First-principles data

Crystal  Space group  Method  Result  experimental value
XA-type Fe2CoSi  -  the RPA on formation and cohesion (on r²SCAN's orbitals)  cohesive energy by the RPA 4.57 eV per atom  -
GeMoO2  R-3m, #166  the RPA on formation and cohesion (on r²SCAN's orbitals)  cohesive energy by the RPA 5.00 eV per atom; formation energy by the RPA -1.22 eV per atom  -
Sb2OSe2  C2/m, #12  the RPA on formation and cohesion (on r²SCAN's orbitals)  cohesive energy by the RPA 3.17 eV per atom; formation energy by the RPA -0.64 eV per atom  -
PbCuF6  P-1, #2  the RPA on formation and cohesion (on r²SCAN's orbitals)  cohesive energy by the RPA 3.15 eV per atom; formation energy by the RPA -1.83 eV per atom  -
Ti2ZnN  Cmcm, #63  the RPA on formation and cohesion (on r²SCAN's orbitals)  cohesive energy by the RPA 4.82 eV per atom  -
Fe3Co  P4/mmm  the RPA on formation and cohesion (on r²SCAN's orbitals)  cohesive energy by the RPA 4.24 eV per atom  -
HfSn2F8  C2/m, #12  the RPA on formation and cohesion (on r²SCAN's orbitals)  cohesive energy by the RPA 4.72 eV per atom  -
HfMoSb4  Cm, #8  the RPA on formation and cohesion (on r²SCAN's orbitals)  cohesive energy by the RPA 4.23 eV per atom; formation energy by the RPA -0.296 eV per atom  -
BaMg2N2  P-3m1, #164  the RPA on formation and cohesion (on r²SCAN's orbitals)  cohesive energy by the RPA 3.55 eV per atom; formation energy by the RPA -0.74 eV per atom  -
Ag2MgSnS4  P-42m, #111  the RPA on formation and cohesion (on r²SCAN's orbitals)  cohesive energy by the RPA 3.30 eV per atom  -
wollastonite (calcium metasilicate)  P-1, #2  the RPA on formation and cohesion (on r²SCAN's orbitals)  cohesive energy by the RPA 6.00 eV per atom; formation energy by the RPA -3.32 eV per atom  formation enthalpy -378.6 kcal/mol (β (wollastonite), 298 K)
SrAl2As2O7  R-3, #148  the RPA on formation and cohesion (on r²SCAN's orbitals)  cohesive energy by the RPA 5.18 eV per atom  -
Cu2MgO3  Pmmn, #59  the RPA on formation and cohesion (on r²SCAN's orbitals)  cohesive energy by the RPA 4.06 eV per atom; formation energy by the RPA -1.52 eV per atom  -
TlCu3S2  C2/m, #12  the RPA on formation and cohesion (on r²SCAN's orbitals)  cohesive energy by the RPA 3.24 eV per atom; formation energy by the RPA -0.33 eV per atom  formation enthalpy -159 kJ/mol (298 K, EMF)
zinc metagermanate ilmenite  -  the RPA on formation and cohesion (on r²SCAN's orbitals)  cohesive energy by the RPA 4.31 eV per atom; formation energy by the RPA -1.84 eV per atom  -
TaCuAl  Amm2, #38  the RPA on formation and cohesion (on r²SCAN's orbitals)  cohesive energy by the RPA 5.09 eV per atom; formation energy by the RPA -0.241 eV per atom  -
quartz (silica)  P3_221, #154  the RPA on formation and cohesion (on r²SCAN's orbitals)  cohesive energy by the RPA 6.18 eV per atom; formation energy by the RPA -3.06 eV per atom  cohesive energy 1851 kJ/mol (quartz, 0 K), formation enthalpy -911 kJ/mol (α quartz, 298.15 K)
distrontium iridium tetroxide (Sr2IrO4)  I4/mmm, #139  the RPA on formation and cohesion (on r²SCAN's orbitals)  cohesive energy by the RPA 5.00 eV per atom; formation energy by the RPA -2.124 eV per atom  -
FeZn  P4/mmm, #123  the RPA on formation and cohesion (on r²SCAN's orbitals)  cohesive energy by the RPA 2.73 eV per atom; formation energy by the RPA -0.07 eV per atom  -
SrRuO3  Pnma  the RPA on formation and cohesion (on r²SCAN's orbitals)  cohesive energy by the RPA 5.05 eV per atom; formation energy by the RPA -1.95 eV per atom  -
Fe3Ni2  P4/mmm, #123  the RPA on formation and cohesion (on r²SCAN's orbitals)  cohesive energy by the RPA 4.29 eV per atom; formation energy by the RPA -0.059 eV per atom  -
SrPd2As2  I4/mmm, #139  the RPA on formation and cohesion (on r²SCAN's orbitals)  cohesive energy by the RPA 3.67 eV per atom  -
Tl2HgSnSe4  I-42m  the RPA on formation and cohesion (on r²SCAN's orbitals)  cohesive energy by the RPA 2.65 eV per atom  -
FeCo4  I4/m, #87  the RPA on formation and cohesion (on r²SCAN's orbitals)  cohesive energy by the RPA 4.21 eV per atom  -
Nb3SeS3  P6_3/m, #176  the RPA on formation and cohesion (on r²SCAN's orbitals)  cohesive energy by the RPA 5.65 eV per atom; formation energy by the RPA -1.16 eV per atom  -
NaReO4  I41/a  the RPA on formation and cohesion (on r²SCAN's orbitals)  cohesive energy by the RPA 5.00 eV per atom; formation energy by the RPA -1.88 eV per atom  formation enthalpy -1057.1 kJ/mol, or -1.826 eV/atom (298 K)
MnP-type iridium monosilicide  -  the RPA on formation and cohesion (on r²SCAN's orbitals)  cohesive energy by the RPA 6.50 eV per atom; formation energy by the RPA -0.643 eV per atom  formation enthalpy -134 kJ/mol (298 K)
tetragonal strontium carbide  -  the RPA on formation and cohesion (on r²SCAN's orbitals)  cohesive energy by the RPA 5.49 eV per atom; formation energy by the RPA -0.24 eV per atom  formation enthalpy -18 kcal/mol (298 K)
TiRh8  I4/mmm, #139  the RPA on formation and cohesion (on r²SCAN's orbitals)  cohesive energy by the RPA 5.78 eV per atom  -
HfNb3  Immm, #71  the RPA on formation and cohesion (on r²SCAN's orbitals)  cohesive energy by the RPA 6.76 eV per atom; formation energy by the RPA 0.05 eV per atom  -
CaZn2Ge2  I4/mmm, #139  the RPA on formation and cohesion (on r²SCAN's orbitals)  cohesive energy by the RPA 2.61 eV per atom; formation energy by the RPA -0.307 eV per atom  -
tristrontium aluminate (Sr3Al2O6)  I4/mmm, #139  the RPA on formation and cohesion (on r²SCAN's orbitals)  cohesive energy by the RPA 5.58 eV per atom; formation energy by the RPA -3.24 eV per atom  Sr3Al2O6 (Pa-3): formation enthalpy -844.79 kcal/mol (298 K)